Simulation summary

Crystal	Symmetry	Case	expt.	Theory	Remark	Result
NiCaAsN	P4/nmm	(100) slab, 3.7 Å slab	-	LDA	-	ionization potential 3.23 eV
Zr<sub>3</sub>HfCN<sub>3</sub>	P4mm	neutral missing C atom, 32-atom supercell, referenced to the pure elements	-	HSE06	doubtful: it includes the strain energy of another functional's geometry	energy of formation 1.68 eV
RuRh<sub>2</sub>Co<sub>2</sub>Al<sub>5</sub> intermetallic	Cm	Cd incorporated on the Al sublattice (next to 6 Al, 3 Co, 4 Rh and 1 Ru), substituted fraction x = 1/15	-	r²SCAN	-	lattice constant a 12.47 Å; length of lattice vector b 4.150 Å; unit cell dimension c 5.098 Å; ⟨d⟩ from the doped site to its 14 NNs 2.761 Å; per-atom volume change ΔV/V<sub>0</sub> 1.806 %
Hf<sub>6</sub>InPb intermetallic	P-6m2	-	-	SCAN	-	mean atomic volume 21.3 Å³/atom
anticotunnite Cs<sub>2</sub>S	-	(110) slab, 13.5 Å slab	-	HSE03	-	ionization potential 2.97 eV
Ga<sub>2</sub>InP<sub>2</sub>Sb	Cm	-	-	HSE06	-	calculated width of the largest electronic gap close to E<sub>F</sub> 1.164 eV; calculated energy separation between the highest filled and lowest empty states 1.164 eV
rubidium thallium iodide (RbTlI<sub>2</sub>)	R-3m	(10-10) slab, 8.7 Å slab	-	N12-SX	-	calculated lowest direct band-gap energy E<sub>dir</sub> 3.286 eV
RhSbO<sub>4</sub>	P2<sub>1</sub>/c	(010) slab, 9.2 Å slab	-	BLYP	-	E<sub>vac</sub> − E<sub>CBM</sub> 5.67 eV
calcium palladium germanide (Ca<sub>6</sub>Pd<sub>2</sub>Ge)	P31m	neutral missing Pd atom, 27-atom supercell, referenced to the pure elements	-	PET-MAD-S 1.6 (machine-learned potential)	-	energy of formation 1.58 eV
gold silver aluminum telluride (Au<sub>2</sub>AgAlTe<sub>4</sub>)	I-42m	neutral missing Ag atom, periodic cell with 32 atoms	-	HSE06	-	electronic DOS in a window of about ±0.4 eV centered on the Fermi energy 0.525 states/eV per atom
Ni2CuSn4	R-3m	(0001) surface, 8.6 Å film	-	HSE12s	-	calculated E<sub>gap</sub> 0.00 eV
wurtz-kesterite SnZnLi<sub>2</sub>S<sub>4</sub>	-	Na incorporated on the Li sublattice (site 1 of 2), substituted fraction x = 1/8	undoped SnZnLi2S4 (Pc): band gap = 2.87 eV (powder, diffuse reflectance)	HSE06	-	calculated width of the largest electronic gap close to E<sub>F</sub> 3.404 eV; calculated energy separation between the highest filled and lowest empty states 3.404 eV
Nb3V2C2N3	P3m1	neutral V vacancy (next to 3 C and 3 N), 40-atom cell, from the pure elements	-	r²SCAN+SOC	doubtful: it includes the strain energy of another functional's geometry	energy of formation 4.19 eV
scandium rhodium zinc germanide (Sc<sub>2</sub>Rh<sub>4</sub>ZnGe)	C2/m	-	-	PBEsol	-	mean atomic volume 14.5 Å³/atom
Al<sub>2</sub>Ge<sub>2</sub>O<sub>7</sub>	P2<sub>1</sub>/m	neutral Al-on-Ge antisite (site 1 of 2), 44-atom supercell, referenced to the pure elements	-	MACE-MPA-0 (machine-learned potential)	-	energy of formation -3.26 eV
Ti<sub>2</sub>Hf<sub>2</sub>S<sub>5</sub>Se<sub>3</sub>	Pm	-	-	r²SCAN+D3(BJ)	-	lattice constant a 6.181 Å; length of lattice vector b 3.571 Å; unit cell dimension c 11.87 Å
Sc2SbTe	R-3m	neutral Sb vacancy, 28-atom cell	-	HSE06	-	electronic DOS in a window of about ±0.4 eV centered on the Fermi energy 0.468 states/eV per atom
La<sub>2</sub>Pd<sub>6</sub>Al intermetallic	-	(10-10)-cut slab, thickness t ≈ 10 Å (ordered-cell indices)	-	PBEsol	-	lattice constant a 5.721 Å; length of lattice vector b 5.854 Å; average nearest-neighbour interatomic distance 2.557 Å; thickness between the outermost atoms 8.149 Å
Ti3MoCo2	Cmmm	-	-	r²SCAN	-	net magnetic moment μ 0.13 μB per atom
pyrite-type MgO<sub>2</sub>	-	Au incorporated on the Mg sublattice, substituted fraction x = 1/16	-	WC	-	net μ<sub>spin</sub> per cell 1 Bohr magnetons; highest spin moment of any atom 0.433 Bohr magnetons
Pd<sub>2</sub>Cu<sub>4</sub>Ag intermetallic	Cm	-	-	r²SCAN	-	electronic DOS in a window of about ±0.4 eV centered on the Fermi energy 0.293 states/eV per atom; ΔE<sub>mix</sub> vs. C2/m Pd<sub>2</sub>Ag<sub>5</sub> and C2/m Pd<sub>2</sub>Cu<sub>5</sub> 44.38 meV atom⁻¹
InGa2BAs4	R3m	Hg substituting for In, 1 in 4	-	HSE06	-	electronic DOS in a window of about ±0.4 eV centered on the Fermi energy 0.076 states/eV per atom
sodium cadmium indium sulfide (NaCd<sub>2</sub>InS<sub>4</sub>)	I-42m	(100) slab, 12.1 Å slab	-	HISS	-	calculated lowest direct band-gap energy E<sub>dir</sub> 2.772 eV
B20 NiSi	-	Bi incorporated on the Ni sublattice, substituted fraction x = 1/16	-	r²SCAN	-	lattice constant a 4.656 Å; ⟨d⟩ from the doped site to its 7 NNs 2.831 Å; per-atom volume change ΔV/V<sub>0</sub> 10.11 %